First-principles data

formula, symmetry, method, remark, result, observed
Ta2O5, C2/m, r²SCAN, -, calculated least direct gap 3.60 eV, "Ta2O5 (Amm2): band gap = 4.0 eV (powder, diffuse reflectance)"
K3LiMo6Se8, P-1, r2SCANh, -, calculated least direct gap 1.58 eV; calculated band gap with spin-orbit coupling 1.45 eV; density 5.29 g/cm³; energy above competing phases 35 meV/atom, -
InTa4Te8, R3m, HSE, -, calculated least direct gap 0.76 eV, -
Cs5As3O10, C2/c, HSE, -, calculated least direct gap 5.40 eV, -
HgVO3, P-1, HSE, -, calculated least direct gap 3.04 eV, -
Gd2MgHfO6, P2_1/c, r2SCANh, -, calculated least direct gap 6.28 eV; density 8.28 g/cm³; energy above competing phases 18 meV/atom, -
CsAgPaSbSe2, Cmcm, HSE, -, calculated least direct gap 1.06 eV; calculated band gap with spin-orbit coupling 0.65 eV, -
WSb2O6, P2_1/c, HSE, -, calculated least direct gap 2.85 eV; calculated band gap with spin-orbit coupling 2.76 eV, "WSb2O6 (P-1): band gap = 2.42 eV (nanostructure, UV-vis absorption edge of a suspension), band gap = 2.38 eV (nanostructure, UV-vis absorption edge of a suspension)"
stibiotantalite (TaSbO4), -, r²SCAN, -, calculated least direct gap 3.45 eV, "band gap = 3.7 eV (powder, diffuse reflectance)"
ScClF2, Cmcm, HSE06+D3, -, calculated least direct gap 5.65 eV; density 2.89 g/cm³, -
WBSe3, R3m, HSE06+D3, -, calculated least direct gap 2.27 eV; calculated band gap with spin-orbit coupling 1.42 eV; density 8.17 g/cm³; energy above competing phases 11 meV/atom, -
Dy15AsO24, P1, HSE, 4f levels left out, calculated least direct gap 4.63 eV; calculated band gap with spin-orbit coupling 4.59 eV, -
Li2CdSiSe4, I-42m, HSE06+D3, -, calculated least direct gap 3.14 eV; calculated band gap with spin-orbit coupling 3.00 eV; density 4.35 g/cm³; energy above competing phases 5 meV/atom, -
AgBiOTe, P4/nmm, HSE, -, calculated least direct gap 0.96 eV; calculated band gap with spin-orbit coupling 0.37 eV; density 9.07 g/cm³, -
SiC, P6cc, HSE, -, calculated least direct gap 3.78 eV; density 2.62 g/cm³; energy above competing phases 259 meV/atom, "SiC (4H, P63mc): density = 3.2 g/cm³; SiC (cubic, F-43m): smallest direct gap = 6.0 eV (300 K)"
In5O5(OH)Cl4, Cmc2_1, optB86b-vdW, -, calculated least direct gap 2.25 eV, -